[r2SCAN+D4] Si8Sb3As8 (P-3): volume = 25.9 Å³/atom
[r2SCAN+rVV10] CoCd3 intermetallic (I4/mmm, #139): volume = 17.9 Å³/atom
[DFT-r2SCAN] FeAlN2 (iron aluminum nitride) (I-42d, #122): volume = 10.8 Å³/atom
[DFT-r2SCAN] TaSbO4 (P-1, #2): volume = 13.8 Å³/atom; vs measured: TaSbO4 (Pnna): volume 13.37 Å³/atom (diffraction)